Computed values

We ran LAK on V2Pt3SSe9 in P3m1, no. 156 and found that its net spin moment is 0.2 μB per atom. When SrCaVO4 in I4mm (-0.8% uniaxial strain along [001]) is calculated with revPBE, the net spin moment is 0.1 μB per atom. When tetrataenite (NiFe) ((001)-plane biaxial strain: -1.2%) is calculated with LDA, the net spin moment is 1.5 μB per atom. Experimentally, unstrained Fe0.5Ni0.5 (alloy, Fm-3m) has a saturation moment per atom of 1.65 μB (magnetisation). When LiCr3O8 in Pnnm, no. 58 (uniaxial strain ∥ [001]: +2%) is calculated with r2SCAN+rVV10 (remark: not the ground state), the net spin moment is 0.2 μB per atom. We ran PBEsol on HfMoTi2O8 in C222 and found that its net spin moment is 0.2 μB per atom. We ran LDA on Sr3Fe2O5 in Immm (+0.5% biaxial strain in the (001) plane) (remark: doubtful) and found that its net spin moment is 0.5 μB per atom. When KEuPd5Cu5 in Cmm2, no. 35 ((001)-plane biaxial strain: +0.75%) is calculated with RPBE+U, the net spin moment is 0.6 μB per atom. When EuY2Ni in Pnma, no. 62 is calculated with PBE+U, the net spin moment is 1.9 μB per atom. When La2FeVS6 in Fm-3m, no. 225 is calculated with RPBE, the net spin moment is 0.4 μB per atom. We ran PBE on an ultrathin sheet of VOCl and found that its net spin moment is 0.7 μB per atom. When LiFe6Ga4 in R-3m, no. 166 is calculated with PW91, the net spin moment is 1.0 μB per atom. When PdNi in P-6m2 is calculated with PBE, the net spin moment is 0.6 μB per atom. When Fe3Ni5Zn2 in P4/mmm, no. 123 ((001)-plane biaxial strain: +0.75%) is calculated with PBE, the net spin moment is 1.0 μB per atom. We ran PBEsol on an ultrathin sheet of VFeBr6 (-1.6% equibiaxial in-plane strain) (remark: not the ground state) and found that its net spin moment is 0.8 μB per atom. We ran WC on FePd in Pm-3m (remark: not the ground state) and found that its net spin moment is 1.7 μB per atom. Measurements on Fe0.5Pd0.5 (alloy, Fm-3m) find a saturation moment per atom of 1.586 μB. We ran PBE on RhCo in R-3m, no. 166 (uniaxial strain ∥ [11-20]: +1%) and found that its net spin moment is 1.2 μB per atom. When Co in Fm-3m is calculated with PBE, the net spin moment is 1.7 μB per atom. Experiment gives it a saturation moment per atom of 1.7 μB (fcc, bulk phase value). When Ba2CoP3 in P21/c, no. 14 is calculated with PBE, the net spin moment is 0.0 μB per atom. When V3InN4 in Pm-3m, no. 221 is calculated with r2SCAN (remark: not the ground state), the net spin moment is 0.7 μB per atom. When HfTi2WO8 in Imm2, no. 44 is calculated with HSE06 (remark: doubtful: the run may have ended in a false, metastable or unconverged electronic or spin state), the net spin moment is 0.0 μB per atom. We ran r2SCAN on B2 FeRh in Pm-3m and found that its net spin moment is 2.2 μB per atom. Experiment gives it a saturation moment per atom of 1.85 μB (CsCl-type, polycrystal, 52.0 at.% Rh; high-temperature ferromagnetic phase, extrapolated to 0 K, magnetization). When Ru2Ge3 in I4/mmm is calculated with r2SCAN, the net spin moment is 0.3 μB per atom. We ran PBEsol on CoIr2 in P-3m1, no. 164 ((0001)-plane biaxial strain: +3%) and found that its net spin moment is 0.6 μB per atom. When rhombohedral BiFeO3 in R3c (at 2 GPa) is calculated with r2SCAN, the net spin moment is 0.0 μB per atom. In the lab, BiFeO3 (perovskite) shows a saturation moment per atom of 0.01 μB (in a saturating field, 5 K, weak ferromagnetism of canted antiferromagnet, epitaxial film, SQUID magnetometry).